| compound | symmetry | system | theory | modulus of rigidity (G) [GPa] | elastic modulus (E) [GPa] | observed |
|---|---|---|---|---|---|---|
| stishovite (SiO2) | P42/mnm | - | r2SCAN+rVV10 | 228 | 552 | shear modulus = 220 GPa (stishovite), Young's modulus = 536.2 GPa (single crystal, Hill average of measured single-crystal constants) |
| vanadium ferrite | Imma | - | r2SCAN+U | 60 | 162 | - |
| CuZnGaS3 | C222 | - | DFT (r2SCAN) | 38 | 99 | - |
| ZnSn3Sb2 | I-4m2 | - | r2SCAN+rVV10 | 26 | 66 | - |
| SrThN2 | R-3m | - | DFT (r2SCAN) | 72 | 181 | - |
| Hf3TaFe8 | P3m1 | - | DFT (r2SCAN) | 96 | 239 | - |
| PuCmFe4 | F-43m | - | DFT (r2SCAN) | 21 | 60 | - |
| pseudobrookite ferric titanate | - | - | r2SCAN+U | 73 | 193 | - |
| Sc2Ti3N6 | C2/m | - | DFT (r2SCAN) | 150 | 364 | - |
| Zr2Ti2VMn5Ni2 | Cm | - | DFT (r2SCAN) | 75 | 179 | - |
| TiCrC2 | P63/mmc | no spin | DFT (r2SCAN) | 200 | 493 | - |
| GeBi2Po2Te2 | R-3m | - | r2SCAN+D4 | 20 | 50 | - |
| manganic sulfate | P-1 | - | r2SCAN+U+rVV10 | 30 | 76 | - |
| Fe21Ti9O40 | P1 | - | r2SCAN+U | 56 | 152 | - |
| HfZr3W2Re6 | Cm | - | DFT (r2SCAN) | 75 | 206 | - |
| LaCoGe2 | Cmcm | - | DFT (r2SCAN) | 54 | 136 | - |
| half-Heusler MnAuSn | - | - | DFT (r2SCAN) | 28 | 76 | - |
| Nb2OS2 | I4/mmm | - | r2SCAN+rVV10 | 50 | 121 | - |
| KMnSb | P4/nmm | - | r2SCAN+rVV10 | 17 | 43 | - |
| Ni2FeSbO6 | R3 | - | r2SCAN+U | 87 | 227 | - |
| MnZrO4 | I4_1md | - | DFT (r2SCAN) | 99 | 258 | - |
| Li10MnFe6(AsO4)(PO4)7 | P1 | - | r2SCAN+U | 43 | 111 | - |
| Mg2Be2ON2 | R-3m | - | r2SCAN+rVV10 | 167 | 388 | - |
| potassium dithioferrate | C2/c | - | DFT (r2SCAN) | 11 | 29 | - |